Calculated properties

Task: estimate the G0W0@PBE result for cristobalite-like BPO4 (on the r2SCAN structure).
Answer: theoretical band gap Eg 10.92 eV

Q: What does B3LYP give for orthorhombic YNiAl2 (space group Cmcm, No. 63)?
A: The formation enthalpy is -0.78 eV per atom.

Task: estimate the r2SCAN result for cubic GeTe (space group Fm-3m, No. 225).
Answer: theoretical lowest direct bandgap 0.19 eV

Experimentally, La3Se4 (I-43d) has a Debye temperature of 195 K (calorimetric).
Q: What does vdW-DF-cx give for La3Se4 (space group I-43d)?
A: The longitudinal sound velocity is 4.18 km s⁻¹, the vT is 2.22 km s⁻¹ and the Debye temperature TD is 249 K.

In experiments on BiMnO3 (C2/c), the highest zone-centre phonon is 628 cm⁻¹ (monoclinic distorted perovskite, single crystal, 10 K, infrared reflectivity).
Task: estimate the revPBE+D3 result for monoclinic BiMnO3 (space group C2/c, No. 15) (remark: without LO-TO splitting).
Answer: highest Γ-point phonon frequency 523 cm⁻¹

Q: What does AM05 give for scheelite-type BaWO4 (space group I41/a)?
A: The rigidity modulus μ of the isotropic aggregate is 24.2 GPa, the effective isotropic Young modulus Y is 63.7 GPa, the aggregate Poisson's ratio is 0.315, the single-crystal elastic constant C11 is 91.3 GPa, the single-crystal elastic constant C12 is 50.1 GPa and the single-crystal elastic constant C13 is 39.6 GPa.

Q: What does vdW-DF2 give for triclinic NaYbP2S6 (space group P-1, No. 2)?
A: The cell volume per atom is 24.5 Å³ per atom.

As measured, KF (Fm-3m) has a zone-centre LO phonon of 326 cm⁻¹ (cubic).
Q: What does HSEsol give for cubic KF (space group Fm-3m, No. 225)?
A: The highest phonon frequency as q → 0 including the nonanalytic term is 325 cm⁻¹ and the νLO(Γ) is 325 cm⁻¹.

As measured, Y2O3 (Ia-3) has a longitudinal speed of sound of 6.66 km/s (cubic, polycrystal, 298 K, resonance), a transverse speed of sound of 3.712 km/s (polycrystal, 99.7% dense, ultrasonic) and a Debye temperature of 451 K.
Q: What does PBE+D3 give for cubic Y2O3 (space group Ia-3, No. 206)?
A: The longitudinal sound velocity is 6.71 km s⁻¹, the vT is 3.53 km s⁻¹ and the Debye temperature TD is 477 K.

Measurements on KTaO3 (Pm-3m) find a formation enthalpy of -1408 kJ/mol, or -2.919 eV/atom (perovskite, powder, calorimetry).
Q: What does PBE0 give for perovskite KTaO3?
A: The formation enthalpy is -2.76 eV per atom.

In the lab, GdFeO3 (Pnma) shows a = 5.608, b = 7.668, c = 5.349 Å (powder XRD, on the paper's own axes).
Task: estimate the PBE0 result for gadolinium orthoferrite (GdFeO3).
Answer: unit-cell parameter a 5.609 angstrom, lattice constant b 7.665 angstrom and unit-cell parameter c 5.343 angstrom

Task: estimate the r²SCAN+rVV10 result for BaMn2Sb2 (space group I4/mmm).
Answer: cell volume per atom 27.6 Å³ per atom